VGa (Cmmm) was studied in LAK, where its volume equals 14.3 Å³/atom.

Au2S (Pn-3m) (-0.8% uniaxial strain along [111]) was studied in HSE06, where its volume equals 24.8 Å³/atom. As measured, unstrained Au2S (Pn-3m) has a volume of 21.09 Å³/atom (diffraction).

Within PBEsol, ZnHg2CdTe4 (R3m, rhombohedral) is found to have a volume of 32.8 Å³/atom.

Within vdW-DF-C09, TiO2 (C2/m, monoclinic) is found to have a volume of 11.6 Å³/atom. When TiO2 (P42/mnm) is measured, the volume is 10.41 Å³/atom (diffraction).

Within PBEsol, alpha-quartz SiO2 (P3221) (at 1.5 GPa) is found to have a volume of 12.4 Å³/atom. As measured, SiO2 (P3221) at ambient pressure has a volume of 12.56 Å³/atom (298 K, diffraction).

SnAuSb2 (Cmmm, orthorhombic) (at 1 GPa) was studied in PBEsol, where its volume equals 24.9 Å³/atom.

Within r2SCAN, BiMn3I3 (Pm, monoclinic) (remark: not the ground state; doubtful: it relaxed to a cell whose proportions differ from the given one's by over 8%) is found to have a volume of 38.9 Å³/atom.

Within BEEF-vdW, HfNbSi (Ima2) is found to have a volume of 17.4 Å³/atom.